the INT2 structure on the aqueous-phase pathway for Si–O scission of Si(OSiH3)F2-OSiH3 (a molecular model of SiO2) by the HF2⁻ anion (3 further explicit waters, etchant at 1 mol/L, associative path; at this point: adduct) was studied in B3LYP-D4/C-PCM, where its d(Si–O) for the bond to the leaving group equals 1.742 Å.
the reaction BN(CH3)2* → N(CH3)2* + B* on Mo(321) was studied in harmonic transition-state theory on RPBE//rev-vdW-DF2, where its log10 kf(200 °C) in s⁻¹ equals 2.7, its log10 kf(300 °C) in s⁻¹ equals 4.6, its log10 kf(400 °C) in s⁻¹ equals 6.0 and its log10 of the reverse reaction rate per site in s⁻¹ at unit coverages and 300 °C equals 3.6.
perovskite SrTiO3 with 1 W for Ti and 1 Sr vacancy in 8 formula units (lowest arrangement found, stress-free, space group R3, pseudocubic axes a ≤ b ≤ c, single domain at 0 K and fixed strain) was studied in PBEsol (remark: the same calculation in r2SCAN+rVV10 missed its lab check; seems to include a switch that may be irreversible; the cell is polar, so this may be a frozen ferroelectric's response; omits the quantum motion that keeps real SrTiO3 non-polar), where its c-axis large-signal dielectric constant κ for a ±1 MV/cm field swing equals 227, its ΔPc at 1 MV/cm (E ∥ c, stiffer sense) equals 8.05 μC/cm2, its Wst at 1 MV/cm (along c, stiffer sense) equals 3.69 J/cm³, its electric polarisation induced by a 1 MV/cm field in the more polarisable sense of the c axis equals 32.03 μC/cm2 and its stored energy density at 1 MV/cm along c (softer field polarity) equals 14.29 J/cm³.
Within r²SCAN, o-ScRuSi is found to have a cell length a of 6.6492 Å, a lattice constant b of 4.1573 Å and a lattice parameter c of 6.9241 Å. In the lab, it shows a = 6.622, b = 4.1, c = 7.044 Å (orthorhombic Co2P-type (TiNiSi-type), 300 K, powder XRD, on the paper's own axes).
5-atom Ag cluster on clean Si(100), p(2×2) asymmetric-dimer reconstruction (adsorption only, no surface reaction) was studied in rev-vdW-DF2 (remark: the same calculation in r2SCAN+rVV10 missed its lab check), where its energy of the heaped or upright form less the flat-lying form equals 0.90 eV.
Within HSE06 (partly with r2SCAN force constants) + T-matrix and Boltzmann transport, the point defect F_{N} in α-GaN (charge state +2, free-carrier scattering neglected, defect concentration 1 × 10²⁰ cm⁻³) (remark: the same calculation in r2SCAN missed its lab check on dopants that give free carriers) is found to have an average phonon-defect relaxation rate 1/τ at 1 THz, mass mismatch only of 0.00021 ns⁻¹, an average phonon-defect relaxation rate 1/τ at 1.5 THz, mass mismatch only of 0.0011 ns⁻¹, an average phonon-defect relaxation rate 1/τ at 2 THz, mass mismatch only of 0.0033 ns⁻¹, an average phonon-defect relaxation rate 1/τ at 3 THz, mass mismatch only of 0.017 ns⁻¹, an average phonon-defect relaxation rate 1/τ at 4 THz, mass mismatch only of 0.063 ns⁻¹ and an average phonon-defect relaxation rate 1/τ at 6 THz, mass mismatch only of 0.10 ns⁻¹.
HfPdSi (Pnma, No. 62) (r2SCAN-relaxed structure, b < a < c) was studied in r²SCAN (remark: its Fermi surface is small, so slight doping could change this greatly), where its G/A (ballistic) across (001) equals 0.0374 ×10¹⁵ S/m², its G/A (ballistic) across (100) equals 0.0416 ×10¹⁵ S/m², its G/A (ballistic) across (010) equals 0.0537 ×10¹⁵ S/m², its G/A (ballistic) across (110) equals 0.0522 ×10¹⁵ S/m², its G/A (ballistic) across (101) equals 0.0393 ×10¹⁵ S/m² and its G/A (ballistic) across (011) equals 0.0509 ×10¹⁵ S/m².
The band of the antisymmetric In-C stretch of CH3 bonded to In (one mode per cell) at the reacting site after the step O-H* + InMe3 → O-InMe2* + CH4 on low-cristobalite SiO2(101) (single-silanol coverage: 4.9 nm⁻²) (cell covering 1.6 square nanometres) was studied in PBEsol (remark: the product may have lower forms), where its average length of the bonds undergoing the stretching vibration equals 2.128 Å.
A Zn atom (bonded to 4 O; 3.20 Å from the defect) at an O vacancy holding one H (charge -1; as H on metal; the missing O was bonded to 1 In and 3 Zn; nearest metals Zn at 1.7 Å, In at 2.0 Å, Zn at 2.3 Å, Zn at 3.1 Å and Zn at 3.2 Å) in amorphous InGaZnO4 with a low mass density of 4.75 g cm⁻³ was studied in HSE06 on r2SCAN geometries (remark: such values missed their lab check; a learned potential made the glass; it may ionize in a larger cell; metals trap two of the electrons, and in HSE06 such forms are almost never as stable as charge +1), where its zinc-67 quadrupolar coupling C_Q equals 14.0 MHz.
one platinum atom on free-standing monolayer 1H-WSe2 with a vacancy of one tungsten and all its six selenium neighbours was studied in r2SCAN+rVV10 (remark: this method missed its lab check; the empty opening is metastable), where its E_bind at the most favourable binding site, free-atom reference, positive when bound equals 7.66 eV, its energy of the Pt atom at its global minimum site, bulk Pt as reference equals -1.55 eV and its most favourable site energy, adatom on the perfect sheet taken as zero equals -4.97 eV.
Within scalar-relativistic r2SCAN, an isolated pair of neutral Ag and Sn atoms (lowest electronic state found, classical scattering by the repulsive part of the potential, by centre-of-mass energy) (remark: not checked against measurements) is found to have a cross section for momentum transfer at an energy of 100 eV of 5.36 Å², a cross section for momentum transfer at an energy of 300 eV of 3.52 Å², a cross section for momentum transfer at an energy of 1000 eV of 1.96 Å² and a cross section for momentum transfer at an energy of 3000 eV of 1.08 Å².
Within ωB97M-V//PBE0-D3(BJ), the gas-phase reaction W(NEt2)6 + H2O → W(NEt2)5(OH) + HNEt2 (remark: not checked against measurements; the barrier from the reactants' complex may be much higher) is found to have an enthalpy of activation at 298 K (one step, relative to separated reactants) of 224.1 kJ/mol, a Gibbs free energy of activation at 298 K and 1 bar (one step, relative to separated reactants) of 277 kJ/mol, a Gibbs free energy of activation at 500 K and 1 bar (one step, relative to separated reactants) of 310 kJ/mol and a Gibbs free energy of activation at 700 K and 1 bar (one step, relative to separated reactants) of 343 kJ/mol.
Within rev-vdW-DF2, CH3C(C)CHC adsorbed on Ru(0001) precovered with 11.8 O per nm² (1.02 nm² cell) (remark: this method missed its lab check on clean surfaces) is found to have a formation energy (reference species: CH4(g), H2(g)) of 5.70 eV and a change in adsorbate binding energy from the clean surface (positive = weakened, negative = strengthened) of 1.93 eV.
Within r2SCAN with semicore states, an O atom (bonded to 1 Ga and 2 Zn at 1.80 to 1.93 Å) (the higher in coupling of 2 such) in amorphous Ga-Zn oxide (Ga:Zn = 1:1) (defect-free, quenched sample 1) (remark: such values missed their lab check; a learned potential made the glass) is found to have a ¹⁷O quadrupolar coupling constant C_Q of 5.74 MHz.
Within ωB97M-V/C-PCM//B3LYP-D4, H3O⁺-assisted cleavage of the Sn–O bond by HF in water for the Sn(OH)2F-OSn(OH)3 cluster model of SnO2 (3 extra explicit H2O, [preassociated etchant] = 1 M, via initial coordination of the entering group to the metal) (remark: this method missed its lab check; in ωB97M-V/SMD it lies below a neighboring minimum, so is no barrier from that side; includes the metal's uptake of water; the metal may hold too few waters; forms with a further bridge, which can be much lower, were left out) is found to have a ΔG(separated reactants → TS2) at 25 °C with 2 H transfers in TS2 of -105.4 kJ/mol.
Within PBE0-D3(BJ), the gas-phase reaction Y(tfac)3 → Y(tfac)2 + tfac (tfac: trifluoroacetylacetonato) (remark: not checked against measurements; the functionals disagree widely) is found to have a bond strength as the dissociation enthalpy at T = 298 K of 467.4 kJ/mol and a reaction entropy at 298 K and 1 bar of 200 J/(mol K).
The Lomer dislocation in InAs (F-43m, No. 216) (Burgers vector 1/2⟨110⟩, line along ⟨110⟩, glide plane (001), core structure: 5/7 ring, dipole array with cores 21 Å apart) was studied in r²SCAN (remark: not checked against measurements; the cell has little or no gap, so it may not be converged; the crystal between the cell's cores is strongly sheared), where its minimum In-As bond length in the As core equals 2.56 Å, its maximum In–As bond length at the As core equals 2.81 Å and its d_As-As (As core) equals 2.48 Å.
Within HSE06 (partly with r2SCAN force constants) + T-matrix and Boltzmann transport, P on In's site in wurtzite InN (P63mc) (charge +2, no free-carrier scattering, 1e20 defects/cm³, averaged over directions) (remark: the same calculation in r2SCAN missed its lab check on dopants that give free carriers; the defect's scattering is probably a little low) is found to have a drop in κ_lat at room temperature of 54 % and a defect contribution to the thermal resistivity at room temperature of 9.1 m K/kW.
Within HSE06-D3//r2SCAN+rVV10, HBr on dimer-reconstructed diamond(100) (2×1) with a single H on each dimer atom (adsorbed as the whole molecule, 0.99 per square nanometre) (remark: not checked against measurements) is found to have an adsorption energy E_ads (negative = exothermic) of -0.19 eV.
Within RPBE on r2SCAN geometries, Nb substituting for Cu at an extrinsic stacking fault (ESF) on (111) in Cu (Fm-3m, No. 225) (remark: not checked against measurements) is found to have a segregation energy at the site closest to the fault plane (negative = bound) of -0.021 eV.
Within optB88-vdW//r2SCAN+rVV10, the reaction MoCl5 → MoCl4* + Cl* at a full inhibitor layer of methanethiol (bound by MeSH + OH* → CH3S* + H2O; 4.5 per nm²) on amorphous Al2O3 with 7.2 OH/nm² (cell footprint 1.11 nm²) (remark: not checked against measurements; from a constrained structure, not a true saddle; one patch of a glass that a learned potential made; the slab has a lower form) is found to have an energy of the transition state with respect to the separated reactants of 0.50 eV, a reaction barrier from the adsorbed state of 2.13 eV and an inhibitor-induced shift in transition-state energy (inhibited minus uninhibited surface, each at its best site) of 2.08 eV.
A surface O atom (bonded to Hf, and to Hf of the adsorbate; accepting an H bond from O; level with the adsorbate-free surface's top heavy atom) beside the adsorbed product of the step O-Hf(NMe2)3* + O3 → O-Hf(NMe2)2(NMeCH2-OOOH)* (earlier: Hf(NMe2)4 binds at O-H and loses NMe2 as HNMe2) on hydroxylated monoclinic HfO2 (-111) facet with 2.3 terminal OH and 2.3 μ-OH groups per nm² (θ = 0.76 nm⁻²) was studied in HSE06 ΔSCF on r2SCAN+rVV10 geometries (remark: its lab check passed, but had no case like this; the product may have lower forms), where its EB(O 1s) (adsorbate-free surface E_vac = 0, calibrated to one experimental line) equals 534.74 eV and its O 1s CLS relative to the substrate component equals -0.46 eV.
Within PBEsol on rescaled r2SCAN geometries, a free-standing 1.28 nm diameter [110] nanowire of W (Im-3m) (36 atoms per repeat, 300 K, current along the wire) (remark: not checked against measurements; the k-mesh may miscount a channel) is found to have a Sharvin conductance at a Fermi-level offset of -0.2 eV of 7.94 G₀, a Sharvin conductance at a Fermi-level offset of -0.1 eV of 9.04 G₀, a Sharvin conductance at a Fermi-level offset of +0.1 eV of 6.37 G₀ and a Sharvin conductance at a Fermi-level offset of +0.2 eV of 6.38 G₀.
electron-impact ion-pair formation from gas-phase IrO2H2 giving IrO2H⁺ and H⁻ was studied in r2SCAN-D4//ωB97X-D3(BJ) (remark: not checked against measurements), where its thermochemical reaction threshold ΔE(0 K) equals 12.01 eV.